According to PBEsol, LaPbBi<sub>2</sub> (P4/mmm) (remark: doubtful) has a N(E) within ~0.2 eV of E<sub>F</sub> of 0.599 states/eV per atom and an avg. Fermi velocity v<sub>F</sub> of 6.942 10⁵ m/s.
At the rVV10 level, VNbCo<sub>6</sub> (P-6m2) shows a N(E) within ~0.2 eV of E<sub>F</sub> of 0.966 states/eV per atom.
According to HISS, Ca<sub>8</sub>Rh (Fm-3m) (remark: doubtful) has a N(E) within ~0.2 eV of E<sub>F</sub> of 0.588 states/eV per atom.
At the LDA level, Ba<sub>2</sub>AgAuIn (Imm2) (+1.2% uniaxial strain along [010]) shows a N(E) within ~0.2 eV of E<sub>F</sub> of 0.684 states/eV per atom.
According to r2SCAN, CsCl-type PdAl (-0.8% biaxial strain in the (001) plane) has a N(E) within ~0.2 eV of E<sub>F</sub> of 0.299 states/eV per atom and an avg. Fermi velocity v<sub>F</sub> of 11.00 10⁵ m/s.
At the r2SCAN level, IrCo3Al4 (P4/mmm) shows a N(E) within ~0.2 eV of E<sub>F</sub> of 0.443 states/eV per atom, a shear modulus (VRH average) of 133.5 GPa, a Hill-averaged Young's modulus of 330.8 GPa, an elastic stiffness coefficient c<sub>11</sub> of 348.6 GPa, an elastic stiffness coefficient c<sub>12</sub> of 152.8 GPa and an elastic stiffness coefficient c<sub>13</sub> of 131.4 GPa.
According to r2SCAN, Mn<sub>2</sub>Fe<sub>5</sub>Ni<sub>3</sub> (P2/m) has a N(E) within ~0.2 eV of E<sub>F</sub> of 0.684 states/eV per atom, a spin polarisation near the Fermi level of -30.36 % and a maximum atom-resolved spin moment of 2.928 μ_B.
At the HSE06 level, BaAu<sub>2</sub>Ge (P6<sub>3</sub>/mmc) (on the lattice of BaNi2Ge) shows a N(E) within ~0.2 eV of E<sub>F</sub> of 0.347 states/eV per atom.
At the PBEsol level, Zr<sub>2</sub>Co<sub>6</sub>B (Fm-3m) shows a N(E) within ~0.2 eV of E<sub>F</sub> of 0.749 states/eV per atom, a spin polarisation near the Fermi level of -11.21 % and a maximum atom-resolved spin moment of 0.464 μ_B.
According to PBEsol+SOC, VIr<sub>2</sub>Zn (P4/mmm) has a N(E) within ~0.2 eV of E<sub>F</sub> of 0.794 states/eV per atom.
At the MS-B86bl level, V<sub>2</sub>MoS<sub>6</sub> (P-6m2) shows a N(E) within ~0.2 eV of E<sub>F</sub> of 0.142 states/eV per atom, a spin polarisation near the Fermi level of -72.22 % and a maximum atom-resolved spin moment of 0.994 μ_B.
According to r2SCAN, PdSn5Sb4 (I4/mmm) has a N(E) within ~0.2 eV of E<sub>F</sub> of 0.512 states/eV per atom.
At the LDA level, Ta4SiC5 (R3m) shows a N(E) within ~0.2 eV of E<sub>F</sub> of 0.569 states/eV per atom.
According to PBEsol, Ti<sub>2</sub>Co<sub>3</sub>Ni<sub>2</sub>Al<sub>3</sub> (P4mm) (+1.5% uniaxial strain along [100]) has a N(E) within ~0.2 eV of E<sub>F</sub> of 0.743 states/eV per atom, a spin polarisation near the Fermi level of 0.58 %, a maximum atom-resolved spin moment of 0.531 μ_B, a ΔE vs. the undeformed cell of 0.132 meV per atom and a uniaxial stress σ (positive in tension) of 1.458 GPa.
According to LAK, SrCo<sub>2</sub>O<sub>3</sub> (Cmmm) has a N(E) within ~0.2 eV of E<sub>F</sub> of 0.158 states/eV per atom and a spin polarisation near the Fermi level of -77.02 %.
According to PBEsol, LaSnAgN (Cmcm) has a N(E) within ~0.2 eV of E<sub>F</sub> of 0.486 states/eV per atom.
At the vdW-DF2 level, MgRh<sub>4</sub>Al<sub>3</sub> (Cmmm) shows a N(E) within ~0.2 eV of E<sub>F</sub> of 0.179 states/eV per atom.
According to mBEEF, MoCoGe (P6<sub>3</sub>mc) (at 6 GPa) has a N(E) within ~0.2 eV of E<sub>F</sub> of 0.960 states/eV per atom.
According to SCAN+rVV10, MgTaCu<sub>4</sub> (F-43m) (+0.75% biaxial strain in the (001) plane) has a N(E) within ~0.2 eV of E<sub>F</sub> of 0.604 states/eV per atom.
At the LDA level, Nb3V3RhGa (R3) shows a N(E) within ~0.2 eV of E<sub>F</sub> of 1.244 states/eV per atom.
According to PBEsol, Cr<sub>2</sub>GaN MAX phase has a N(E) within ~0.2 eV of E<sub>F</sub> of 1.003 states/eV per atom, a spin polarisation near the Fermi level of 10.53 % and a maximum atom-resolved spin moment of 0.322 μ_B. Experimentally, Cr2GaN (P63/mmc) has an ordered moment of 1.56 μB (for Cr, 6 K, neutron powder diffraction).
According to TASK, V<sub>4</sub>CrMn (P4/mmm) has a N(E) within ~0.2 eV of E<sub>F</sub> of 0.783 states/eV per atom.
According to r2SCAN+rVV10, Pt<sub>2</sub>CoAl<sub>2</sub> (I4/mmm) has a N(E) within ~0.2 eV of E<sub>F</sub> of 0.418 states/eV per atom, a spin polarisation near the Fermi level of -36.94 % and a maximum atom-resolved spin moment of 1.955 μ_B.
At the EV93 level, VSi4C5 (R3m) shows a N(E) within ~0.2 eV of E<sub>F</sub> of 0.166 states/eV per atom, a spin polarisation near the Fermi level of 0.24 % and a maximum atom-resolved spin moment of 0.683 μ_B.
According to LDA, Cu<sub>6</sub>Sn (R-3m) has a N(E) within ~0.2 eV of E<sub>F</sub> of 0.285 states/eV per atom.
At the r2SCAN+SOC level, niobium gallium carbide MAX phase (+1% uniaxial strain along [0001]) shows a N(E) within ~0.2 eV of E<sub>F</sub> of 0.416 states/eV per atom, a ΔE vs. the undeformed cell of 0.832 meV per atom and a uniaxial stress σ (positive in tension) of 1.991 GPa.
At the r2SCAN level, ordered Rb<sub>0.5</sub>Cs<sub>0.5</sub>O<sub>3</sub> (Cmmm) shows a N(E) within ~0.2 eV of E<sub>F</sub> of 1.540 states/eV per atom.
At the SCAN level, germanium selenide (P6<sub>3</sub>/mmc) (at 2 GPa) shows a N(E) within ~0.2 eV of E<sub>F</sub> of 0.165 states/eV per atom and an avg. Fermi velocity v<sub>F</sub> of 6.947 10⁵ m/s.
According to LDA (VWN), Y<sub>2</sub>Pt<sub>3</sub>Pd<sub>3</sub> (Pmmm) has a N(E) within ~0.2 eV of E<sub>F</sub> of 0.731 states/eV per atom.
At the LDA level, MnFe2MgN (P4/mmm) (+1% biaxial strain in the (001) plane) shows a N(E) within ~0.2 eV of E<sub>F</sub> of 0.929 states/eV per atom, a spin polarisation near the Fermi level of -8.59 % and a maximum atom-resolved spin moment of 1.263 μ_B.
At the r2SCAN+D3(BJ) level, 1T-titanium diselenide (-0.75% uniaxial strain along [1-100]) shows a N(E) within ~0.2 eV of E<sub>F</sub> of 0.225 states/eV per atom, an avg. Fermi velocity v<sub>F</sub> of 3.355 10⁵ m/s, a ΔE vs. the undeformed cell of 0.529 meV per atom and a uniaxial stress σ (positive in tension) of -0.869 GPa.
At the PBEsol level, WCu3 (P4/mmm) shows a N(E) within ~0.2 eV of E<sub>F</sub> of 0.535 states/eV per atom and an avg. Fermi velocity v<sub>F</sub> of 5.129 10⁵ m/s.